Simulation summary

Compound  Symmetry  System  measured  Method  Remark  Calculated smallest valence-to-conduction band gap at the same k-point [eV]
molybdenum selenide (MoSe$_{2}$)  -  2D slab, in-plane strain: +0.5%, biaxial  -  HSE06@PBE  -  2.022
HfSSe  P3m1  -  -  DFT-PBE  -  1.560
BiTeCl  P63mc  +4.5% biaxial strain in the (0001) plane, other dimensions held  BiTeCl (P63mc): band gap 0.77 eV (an absorption edge that doping may raise slightly, at 5 K, by infrared transmission, on thin flakes)  GW (G0W0@PBE)  -  1.605
GaAl3O6  R3  +2.4% biaxial strain in the (0001) plane, other dimensions held  GaAl3O6 (alloy, R-3c): band gap 7.88 eV (film, XPS energy-loss onset)  HSE06@PBE  -  5.640
In2O3  Pbcn  -0.5% biaxial strain in the (100) plane  unstrained In2O3 (cubic, Ia-3): band gap 2.8 eV  vdW-DF-cx  -  0.731
strontium titanium oxide (SrTiO$_{3}$)  R3m  -  SrTiO3 (cubic perovskite, Pm-3m): smallest direct gap 3.75 eV  DFT-PBE  -  2.741
AgSbBr$_{4}$  P3m1  -  -  hybrid DFT (HSE06)  -  1.937
calcite CaCO$_{3}$  -  -  -  r2SCAN+D4  -  5.833
hafnium zirconium titanium oxide (Hf$_{2}$ZrTiO$_{8}$)  Cmmm  biaxially strained by +1.2% in the (010) plane  -  HSEsol  -  4.168
hafnium zirconium titanium selenide (Hf$_{2}$ZrTiSe$_{8}$)  P$\bar{3}$m1  (0001) biaxial strain, ε$_{∥}$ = +2.4%, ε$_{⊥}$ = 0  -  rev-vdW-DF2  doubtful: the gap is so narrow that the bands may be crossed or inverted  0.171
GeZr$_{3}$O$_{8}$  P$\bar{4}$m2  constrained to the HfZr$_{3}$O$_{8}$ lattice  -  DFT-PBEsol  -  0.856
MgGeZn2O4  P3m1  -  -  hybrid DFT (HSE06)  -  2.330
mercury iodide (HgI$_{2}$)  -  2D slab  -  GLLB-SC  -  3.235
Zn$_{3}$S$_{2}$Se  Cc  -2.4% [100] uniaxial strain, lateral dimensions fixed  -  HSE06@PBE  -  3.257
fluorite-type SrF$_{2}$  -  biaxially strained by -0.5% in the (110) plane  -  HSEsol  -  9.101
BiGaSeTe$_{2}$  -  2D slab, constrained to the BiSbSeTe$_{2}$ lattice  -  DFT (LDA)  -  1.090
cubic CsPbF$_{3}$  Pm$\bar{3}$m  -  -  DFT-PBEsol  -  2.603
open-framework Si (Si24)  Cmcm  -  smallest direct gap 1.39 eV (powder, optical absorption edge)  DFT (LDA)  -  0.473
CuPt-ordered Ga$_{2}$PAs  -  -  GaP0.5As0.5 (alloy, F-43m): smallest direct gap 2.04 eV (polycrystal, 1e+17 carriers per cm³, 300 K, electroreflectance)  GW (G0W0@PBE)  -  1.847
CsSrBr3  P1  at 2 GPa  -  DFT (r2SCAN)  -  5.151
hafnium tin oxide (HfSn$_{3}$O$_{8}$)  Pmmm  [100]–[001] shear strain: +2.25%  -  HSE06@PBE  -  3.042
Ag$_{3}$BrI$_{2}$  P$\bar{3}$m1  -  -  DFT-PBEsol  -  0.802
C$_{2}$Si  P3m1  (0001) biaxial strain, ε$_{∥}$ = -3.6%, ε$_{⊥}$ = 0  -  HSE06@PBE  -  3.938
tin tungsten oxide (SnWO$_{5}$)  Cc  pressurized to 6 GPa  -  MS2  -  1.648
orthorhombic tridymite (SiO2)  C2221  -  SiO2 (P42/mnm): optical gap 8.75 eV (single crystal, 290 K, optical absorption threshold)  hybrid DFT (HSE06)  -  7.340
rutile TiO$_{2}$  P4$_{2}$/mnm  uniaxial strain ε = +1% along [001]  unstrained TiO2 (rutile, P42/mnm): smallest direct gap 3.2 eV  GW (G0W0@PBE)  -  3.131
marcasite-type FeSe$_{2}$  -  -  -  DFT (r2SCAN)  -  1.385
Rb2PbSeSO6  R-3m  -  -  WC  -  3.074
PbHfS3  Pnma  -1% uniaxial strain along [010]  -  HSE06@PBE  -  2.374
LaBO$_{3}$  Pnma  pressurized to 1.5 GPa  -  hybrid DFT (HSE06)  -  6.870
Sb$_{2}$Se$_{2}$Te  R$\bar{3}$m  (0001) biaxial strain, ε$_{∥}$ = +3%, ε$_{⊥}$ = 0  -  HSE06@PBE  -  0.566
Se  P3121  at 1 GPa  Se (P3221) at ambient pressure: smallest direct gap 1.95 eV (at an unstated temperature)  PBE+D3(BJ)  -  0.354